{"compound": "rock-salt HfN", "space_group": "Fm-3m", "method": "DFT (PBEsol)", "frequency of the highest optical mode at Γ in the computed cell [1/cm]": 518.3, "ν (Hill average)": 0.254, "polycrystalline P-wave velocity [km s⁻¹]": 6.089, "isotropic aggregate VS [km s⁻¹]": 3.498, "Debye temperature from elastic constants [K]": 514.5, "experiment": "Poisson's ratio 0.28 (sound velocity), Debye temperature 291 K (NaCl type, 298 K, diffraction, X-ray Debye-Waller factors)"}